DFT results

| Compound | Space group | System | Method | Remark | Result | measured |
|---|---|---|---|---|---|---|
| EuSiF6 | R-3m, no. 166 | - | DFT (r2SCAN) | - | D_calc 5.21 g cm⁻³; decomposition energy ΔEd (compound minus competing phases) -55 meV per atom; atomization energy per atom 5.26 eV per atom | - |
| CaGe2Cl4 | P-3m1, no. 164 | gap: HSE06, wavelength: 589, thickness: 500 | r2SCAN+rVV10 with independent particles and HSE06's gap, where absorption reaches 1 per μm | - | photon energy at which the absorption coefficient reaches 1 μm⁻¹ 1.19 eV | - |
| NiNaBO3 | P213, no. 198 | - | r2SCAN+U | - | bulk modulus K 66 GPa | - |
| Ba2Mg4PtHg3 | P4mm | - | DFT (r2SCAN) | - | ΔEf -0.50 eV per atom | - |
| NiLa2CaO6 | P21/c, no. 14 | - | r2SCAN+U | - | D_calc 6.14 g cm⁻³; decomposition energy ΔEd (compound minus competing phases) 53 meV per atom | - |
| HfMnO3 | R-3, no. 148 | - | DFT-PBE | - | D_calc 7.56 g cm⁻³; atomization energy per atom 6.48 eV per atom | - |
| PdCoK2F6 | P-1, no. 2 | - | r2SCAN+U | the magnetic order is undecided | net magnetic moment μ 0.00 Bohr magnetons per atom | - |
| KBiP2O7 | P1 | - | DFT (r2SCAN) | - | calculated smallest direct band-gap energy Eg,dir 5.28 eV | - |
| RhF6 | R-3, no. 148 | - | hybrid DFT (HSE06) | - | calculated smallest direct band-gap energy Eg,dir 2.83 eV | - |
| Sc2YYbO6 | Pmc21, no. 26 | - | DFT (r2SCAN) | - | V/N 12.1 Å³ per atom | - |
| AuCu2CsTe2 | C2/m, no. 12 | - | r2SCAN+rVV10 | - | decomposition energy ΔEd (compound minus competing phases) 42 meV per atom | - |
| Nb2EuLi2O7 | I4/mmm, no. 139 | - | DFT (r2SCAN) | the magnetic order is undecided | net magnetic moment μ 0.57 Bohr magnetons per atom | - |
| B2O3 | P21, no. 4 | - | r2SCAN+rVV10 | - | bulk modulus K 75 GPa | B2O3 (Cmc21): bulk modulus 169.9 GPa (XRD equation of state) |
| D019 Co3V | - | - | DFT (r2SCAN) | - | D_calc 8.66 g cm⁻³; decomposition energy ΔEd (compound minus competing phases) 38 meV per atom; atomization energy per atom 4.75 eV per atom; N(EF) 0.89 per eV per atom | - |
| CrRu | Pm-3m | - | DFT (r2SCAN) | - | ΔEf 0.17 eV per atom | - |
| MgBiO2Cl | Amm2, no. 38 | - | r2SCAN+rVV10 | - | net magnetic moment μ 0.00 Bohr magnetons per atom | - |
| HfCaS2 | P63/mmc, no. 194 | - | DFT (r2SCAN) | - | V/N 19.2 Å³ per atom | - |
| Mn3SeS2 | Cmcm, no. 63 | - | a study of an altermagnet's splitting in HSE06 (with r2SCAN's k-mesh correction) | from a coarse k-mesh | mean altermagnetic spin-splitting energy calculated with the HSE06 hybrid functional 0.264 eV | - |
| As5N2S8Cl5 | P1, no. 1 | - | r2SCAN+D4 | - | ΔEf -0.17 eV per atom | - |
| OsFe | Pm-3m, no. 221 | - | DFT (r2SCAN) | - | highest magnetic moment on any atom 2.84 μB; magnetization 0.00 T; magnitude of the spin polarisation of the Fermi-level density of states 0.0 %; magnetic energy difference ΔE = E_other − EFM (lowest-energy other order) -125 meV per magnetic atom | - |
| Sr3Mg3W2O12 | Ia-3d | - | DFT (r2SCAN) | - | ΔEf -2.91 eV per atom | - |
| Co2Sr7O10 | Immm, no. 71 | double counting: following, kelvin: 600 | PBEsol+DMFT at 600 K | - | magnetic-ion contribution to the states at the poorer edge of the DMFT gap (0 if there is no gap or a wide band sets it) 66 % | - |
| CrAlTlF7 | P-1, no. 2 | - | r2SCAN+rVV10 | - | V/N 12.7 Å³ per atom | - |
| FeCsO2 | Cmce, no. 64 | - | DFT-PBE | - | net magnetic moment μ 0.00 Bohr magnetons per atom | - |
| Ce3Ta2N6 | I4/mmm | - | DFT (r2SCAN) | - | highest magnetic moment on any atom 0.84 μB; magnitude of the spin polarisation of the Fermi-level density of states 0.0 % | - |
| AgMnLi2P2 | P42/mcm, no. 132 | - | DFT (r2SCAN) | - | highest magnetic moment on any atom 3.55 μB; magnetization 0.00 T; magnitude of the spin polarisation of the Fermi-level density of states 0.0 %; magnetic energy difference ΔE = E_other − EFM (lowest-energy other order) -5 meV per magnetic atom | - |
| BiYTl2Se4 | C2/c, no. 15 | - | r2SCAN+rVV10 | - | V/N 29.1 Å³ per atom | - |
| PaK2F7 | C2/c, no. 15 | - | r2SCAN+rVV10 | - | bulk modulus K 46 GPa | - |
| GdTaN2 | P63/mmc | - | DFT-PBE | - | V/N 12.4 Å³ per atom | - |
| Ga4Ni7Mn4 | P-43m, no. 215 | - | DFT (r2SCAN) | - | highest magnetic moment on any atom 3.63 μB; magnetization 1.14 T; magnitude of the spin polarisation of the Fermi-level density of states 50 %; magnetic energy difference ΔE = E_other − EFM (lowest-energy other order) 28 meV per magnetic atom | - |
| CoFeF6 | P4/mmm | - | r2SCAN linear response, Monte Carlo | - | AFM transition temperature T_N from linear-response Jij 577 K | - |
| Fe3Li8N6 | C2/c, no. 15 | - | DFT (r2SCAN) | - | D_calc 3.11 g cm⁻³; decomposition energy ΔEd (compound minus competing phases) 34 meV per atom; atomization energy per atom 3.76 eV per atom; N(EF) 0.27 per eV per atom | - |